Calculated properties

## MnFe₄ [Fmmm, #69]
MEAM (force field) results
average volume per atom: 12 Å^3/atom

## ordered Mg₀.₂₅Zn₀.₇₅O [I4̄2m, #121], under biaxial strain of +2.4% in the (001) plane, other dimensions fixed
AM05 results
energy relative to the unstrained structure: 12.13 meV/atom
mean in-plane stress (negative in compression): 6.210 GPa

## NbWTe₄, freestanding sheet, biaxially strained in plane by -1.5%
r²SCAN results
density of states within about 0.2 eV of the Fermi energy: 0.566 states/eV per atom
energy relative to the unstrained structure: 4.671 meV/atom
mean in-plane stress (σxx + σyy)/2 (negative in compression): -1.408 N/m

## Cd2SSe [P-4m2], +2.4% shear strain between [100] and [001]
MACE-MPA-0 (machine-learned potential) results
remark: without LO-TO splitting
highest optical phonon frequency at Γ: 227 1/cm

## yttrium(III) oxide [P2₁/m, #11]
GGA-PBEsol results
average volume per atom: 13 Å^3/atom
observed: Y2O3 (Ia-3): volume 14.87 Å³/atom (diffraction)

## Li2VNbO6 [R-3], on the lattice of Li2TaNbO6
r²SCAN results
remark: doubtful
hole effective mass mh* harmonically averaged over directions: 2.627 m0

## InAlN2 [P3m1], +0.5% biaxial strain in the (0001) plane
HSE06@PBE results
theoretical electronic band gap: 2.1 eV
observed: Al0.5In0.5N (alloy, wurtzite, P63mc): optical gap 2.56 eV (film, sputtered on sapphire, degenerate n-type 10^20-10^21 cm-3, Burstein-Moss shifted)

## NaTaSO2 [P4/mmm], -2% biaxial strain in the (110) plane
GW (G0W0@PBE) results
theoretical electronic band gap: 2.2 eV

## beta-silicon nitride, under biaxial strain of +2.25% in the (112̄0) plane, other dimensions fixed
GGA-PBEsol results
static εr: 8
observed: unstrained Si3N4 (P63/m): static permittivity 7.9 (ceramic, hot-pressed, at 10 GHz)

## tungsten trisulphide [P4̄2₁m, #113], P = 0.5 GPa
PBE+D3(BJ) results
electron effective mass m*: 1.28 m0

## BeZnS₂ [I4̄2d, #122]
GGA-PBE results
ΘD (elastic): 478.9 K

## InAlAsP [R3m, #160]
SevenNet-l3i5 (machine-learned potential) results
minimum optical phonon frequency ω_min at the Γ point (imaginary modes negative): 77.68 1/cm

## YSn₂Pb [P4/mmm, #123]
GGA-PBEsol results
density of states within about 0.2 eV of the Fermi energy: 0.524 states/eV per atom

## WSiC₂ [P6₃mc, #186], -1.5% [112̄0] uniaxial strain
GGA-PBE results
mean transverse normal strain: 0.347 %

## ordered W₀.₅Mo₀.₅Se₂, freestanding sheet
PBE+SOC results
theoretical min. direct gap: 1.367 eV

## Ti₃CN₂ [P3̄m1, #164]
MACE-MPA-0 (machine-learned potential) results
minimum optical phonon frequency ω_min at the Γ point (imaginary modes negative): 120.5 1/cm